DFT results

With r2SCAN+rVV10, we obtain for As1 Rh2 Se3 in No. 4 a bulk modulus of 136 GPa.

Calculations on S4 Si1 Tl4 in No. 9 with DFT-PBE yield a net moment of 0.0 μB/atom.

Calculations on Ag3 Gd1 in No. 221 with DFT-r2SCAN yield a volume of 21 Å³/atom.

With DFT-r2SCAN, we obtain for Ge2 Rh2 U1 in No. 129 a volume of 18 Å³/atom.

With DFT-r2SCAN, we obtain for Mo1 N3 Ti2 in No. 189 an energy of formation of -1.3 eV/atom.

Measurements on MgGeN2 (Pna21) find a density of 4.41 g/cm³ (X-ray density, X-ray powder diffraction). Calculations on orthorhombic MgGeN2 in Pna21 with DFT-PBE yield a density of 4.29 g/cm³, an energy above competing phases of -243 meV/atom and a cohesive energy of 4.50 eV/atom.

When Mn1 O4 U1 (Imma) is measured, the volume is 13.06 Å³/atom (diffraction). With r2SCAN+U, we obtain for Mn1 O4 U1 in No. 65 a volume of 13 Å³/atom.

With DFT-r2SCAN, we obtain for Mg1 Sc1 Si1 in No. 63 an energy of formation of -0.5 eV/atom.